First-principles data

Q: What does MS2 give for Ca4LaO(BO3)3 (Cm, No. 8)?
A: The formation energy is -3.04 eV/atom.

Task: estimate the HSEsol result for filled skutterudite EuRu4Sb12.
Answer: site-resolved spin magnetic moment of Eu 6.96 Bohr magnetons

Task: estimate the PBE result for In2Te3 (Imm2, No. 44).
Answer: formation energy -0.31 eV/atom
Measurements on In2Te3 (F-43m) find a formation enthalpy of -191.6 kJ/mol, or -0.3972 eV/atom (298.15 K).

Task: estimate the rVV10 result for C15 ZrCo2.
Answer: formation energy -0.34 eV/atom
As measured, it has a formation enthalpy of -107 kJ/mol (298 K, direct synthesis calorimetry).